We ran DFT (PBEsol) on orthorhombic ordered AlP$_{0.25}$As$_{0.5}$Sb$_{0.25}$ (space group No. 38) (on the lattice of Ga4PAs2Sb) and found that its hole effective mass m$_{h}$* harmonically averaged over directions is 0.233 m₀.
We ran LAK on orthorhombic ordered In$_{0.5}$Al$_{0.5}$As$_{0.5}$P$_{0.5}$ (space group No. 25) and found that its calculated lowest direct bandgap is 2.057 eV.
We ran r2SCAN+D3(BJ) on stishovite (SiO2) (space group P42/mnm) and found that its hole effective mass m$_{h}$* harmonically averaged over directions is 1.230 m₀.
We ran Stillinger-Weber (force field) on trigonal ordered Cd$_{0.5}$Hg$_{0.5}$S (space group No. 156) (+1.6% biaxial strain in the (10-10) plane) and found that its ΔE vs. the undeformed cell is 4.738 meV per atom and its mean biaxial stress (tension positive) is 1.890 GPa.
We ran SCAN on SrIn2 (space group P6/mmm) (remark: doubtful) and found that its average v$_{F}$ is 6.743 10⁵ m/s.
When HfV2GeSi (space group Pbcm) is calculated with DFT (PBE), the max. atomic spin moment m$_{s}$ is 0.000 Bohr magnetons.
We ran rVV10 on hexagonal RePBr (space group No. 187) and found that its formation energy per atom is 0.27 eV per atom.
We ran PET-OMat-S (machine-learned potential) on tetragonal Hf$_{4}$CN$_{2}$ (space group No. 119) and found that its B$_{0}$ is 218 GPa.
We ran PET-OMAD-S+D3(BJ) (machine-learned potential) on cubic CaMg$_{7}$Ge$_{4}$ (space group No. 215) and found that its B$_{0}$ is 53 GPa.
We ran DFT (PBEsol) on B20 manganese monosilicide (-2.4% biaxial strain in the (001) plane, other dimensions held) and found that its mean NN distance is 2.237 Å, its d$_{min}$(Mn–first shell) is 2.237 Å and its distance from manganese to the furthest atom in its first coordination sphere is 2.737 Å.
When orthorhombic ordered In$_{0.5}$Ga$_{0.5}$Se$_{0.25}$Te$_{0.75}$ (space group No. 42) (-1.2% biaxial strain in the (001) plane) is calculated with DFT (PBEsol), the ΔE vs. the undeformed cell is 2.083 meV per atom and the mean biaxial stress (tension positive) is -0.923 GPa.
When a 2D slab of YVS$_{6}$ (+2.4% biaxial strain in its plane) is calculated with DFT (PBEsol) (remark: doubtful), the ΔE vs. the undeformed cell is 5.956 meV per atom and the average in-plane stress (tensile positive) is 2.073 N/m.
When cubic BaTiO$_{3}$ (barium titanate) (space group No. 221) (on the lattice of SrTiO3) is calculated with DFT (PBE), the G$_{H}$ is 129.6 GPa, the modulus of elasticity (Hill average) is 324.6 GPa, the C$_{11}$ is 379.3 GPa, the C$_{12}$ is 137.9 GPa and the C$_{44}$ is 135.9 GPa. Experiment gives unstrained BaTiO3 (P4mm) a shear modulus of 37 GPa (298 K). Experiment gives unstrained BaTiO3 (cubic, Pm-3m) a Young's modulus of 120 GPa (ceramic, above Tc), a C11 of 214 GPa, a C12 of 140 GPa and a C44 of 119 GPa.
When hexagonal AlB$_{2}$N$_{3}$ (space group No. 186) (-0.5% biaxial strain in the (0001) plane) is calculated with DFT-LDA, the lowest zone-centre optic mode frequency (negative when imaginary) is 120.9 cm⁻¹ and the average high-frequency dielectric constant is 4.841.
When Na2NbAsO6 (space group R32) is calculated with MACE-MPA-0+D3(BJ) (machine-learned potential), the cell volume per atom is 14.0 Å^3/atom.
When trigonal ordered Cd$_{0.5}$Zn$_{0.5}$Te (space group No. 156) (-3% biaxial strain in the (0001) plane) is calculated with PBE+SOC, the calculated E$_{gap}$ is 0.50 eV.
We ran DFT-LDA on orthorhombic Cs$_{2}$TeSe$_{2}$ (space group No. 36) (-0.8% uniaxial strain along [010]) and found that its electron effective mass m* is 0.53 m₀.
When trigonal SnSi$_{5}$C$_{6}$ (space group No. 156) is calculated with DFT-LDA, the a-axis lattice constant is 3.143 Å, the cell length c is 15.52 Å, the mass per unit volume is 4.142 g/cm^3, the mean NN distance is 1.890 Å, the d$_{min}$(Si–first shell) is 1.841 Å and the distance from silicon to the furthest atom in its first coordination sphere is 1.918 Å.
When rhombohedral ordered ScAl$_{0.5}$Ga$_{0.5}$O$_{3}$ (space group No. 146) (+2.4% biaxial strain in the (0001) plane) is calculated with HSE06 hybrid DFT, the calculated E$_{gap}$ is 5.63 eV.
When tetragonal Cs$_{2}$AgAlI$_{6}$ (space group No. 123) is calculated with DFT (PBE), the cell volume per atom is 41.6 Å^3/atom.
When rhombohedral ZnSnO$_{3}$ (zinc metastannate) (space group No. 155) (started as R32) is calculated with rigid-ion Morse (force field), the cell volume per atom is 11.1 Å^3/atom.
When YSc2AlN4 (space group I-4m2) is calculated with DFT (PBE), the formation energy per atom is -1.49 eV per atom.
We ran r2SCAN meta-GGA on tetragonal KCuO (space group No. 139) (remark: doubtful) and found that its hole effective mass m$_{h}$* harmonically averaged over directions is 4.655 m₀.
When h-boron nitride (space group No. 194) (-1% biaxial strain in the (0001) plane) is calculated with DFT-LDA (remark: doubtful), the hole effective mass m$_{h}$* harmonically averaged over directions is 1.091 m₀.
We ran DFT (PBEsol) on tetragonal Ba$_{2}$TaZrO$_{6}$ (space group No. 123) (at 5 GPa) and found that its calculated E$_{gap}$ is 0.00 eV.
We ran GFN1-xTB (tight binding) on trigonal ordered Sn$_{0.5}$Si$_{1.5}$GeC (space group No. 156) (-2% biaxial strain in the (0001) plane) and found that its average DOS within approximately ±0.4 eV of the Fermi level is 0.148 states/eV per atom, its ΔE vs. the undeformed cell is 8.199 meV per atom and its mean biaxial stress (tension positive) is -3.633 GPa.
We ran r2SCAN+D3(BJ)-ATM on a 2D slab of NaNbCl$_{6}$ (sodium hexachloroniobate) (-1.5% biaxial strain in its plane) and found that its ΔE vs. the undeformed cell is 0.840 meV per atom and its average in-plane stress (tensile positive) is -0.343 N/m.
We ran DFT (PBE) on hexagonal BiPbO$_{2}$ (space group No. 194) and found that its mass per unit volume is 9.148 g/cm^3, its mean NN distance is 2.324 Å, its a-axis lattice constant is 3.605 Å, its cell length c is 14.46 Å and its average Bi-site bond length (2 nearest neighbors) is 2.273 Å.
We ran DFT (PBEsol) on zinc-blende aluminum nitride (+2% biaxial strain in the (111) plane) and found that its lowest zone-centre optic mode frequency (negative when imaginary) is 613.6 cm⁻¹.
We ran revPBE+D3 on hexagonal InTe (indium monotelluride) (space group No. 187) and found that its B$_{0}$ is 33 GPa. Experimentally, InTe (I4/mcm) has a bulk modulus of 28.7 GPa (high-pressure diffraction).
When trigonal ordered In$_{0.25}$Ga$_{0.75}$Se$_{0.75}$S$_{0.25}$ (space group No. 156) (at 1.5 GPa) is calculated with DFT-LDA, the electron effective mass m* is 0.09 m₀.
We ran r2SCAN meta-GGA on orthorhombic Tl$_{3}$B$_{2}$Ta$_{2}$NbO$_{12}$ (space group No. 38) and found that its cell volume per atom is 13.5 Å^3/atom.